Calculated properties

Cu1 Ti2 V3 (R-3m)
functional: r²SCAN
cell volume per atom: 14.3 Å³ per atom

Ga1 Pt2 Sc1 (Cmcm)
functional: GGA-PBEsol
cell volume per atom: 16.2 Å³ per atom

Hf1 Se2 (P42/nmc)
functional: GGA-PBEsol
cell volume per atom: 23.0 Å³ per atom

As2 Ga1 In4 Sb3 (I-4m2), +3% strain applied along the [100] axis
functional: r²SCAN
cell volume per atom: 31.6 Å³ per atom

Mo1 Re1 S4 (P21/m), external pressure of 4 GPa
functional: r2SCAN+D3(BJ)
cell volume per atom: 17.0 Å³ per atom

Ba2 O6 Y1 Zr1 (C2/m), external pressure of 20 GPa
functional: r²SCAN
cell volume per atom: 14.0 Å³ per atom

Mg1 N1 Sc2 (P63/mmc)
functional: GGA-PBEsol
cell volume per atom: 17.5 Å³ per atom

BAlN2 (Pca21), -1.5% biaxial strain in the (001) plane
functional: PET-OMAD-S (machine-learned potential)
cell volume per atom: 7.7 Å³ per atom

Pb1 Zr2 (I4/mcm)
functional: GGA-PBEsol
cell volume per atom: 23.1 Å³ per atom

Hf1 N4 Sc3 (Cmmm)
functional: r²SCAN
cell volume per atom: 11.4 Å³ per atom

Ge1 Rh4 Sc2 Zn1 (R-3m)
functional: GGA-PBEsol
cell volume per atom: 14.5 Å³ per atom

Ba1 Co1 La2 (R-3m)
functional: GGA-PBEsol
cell volume per atom: 34.7 Å³ per atom

Pb1 Se4 Sn1 Zn2 (Pmmm)
functional: GGA-PBEsol
cell volume per atom: 23.1 Å³ per atom

Au1 Bi1 Sr1 (P-6m2)
functional: GGA-PBEsol
cell volume per atom: 29.7 Å³ per atom
expt.: Au1 Bi1 Sr1 (P63/mmc): volume 28.80 Å³/atom (diffraction)

Mg2 O4 Si1 (P-3m1)
functional: HSE
cell volume per atom: 10.4 Å³ per atom
expt.: Mg2 O4 Si1 (Pnma): volume 10.34 Å³/atom (diffraction)

Ba2 Mn1 O3 (P-3m1)
functional: HSE
cell volume per atom: 17.2 Å³ per atom
expt.: Ba2 Mn1 O3 (Cc): volume 17.88 Å³/atom (diffraction)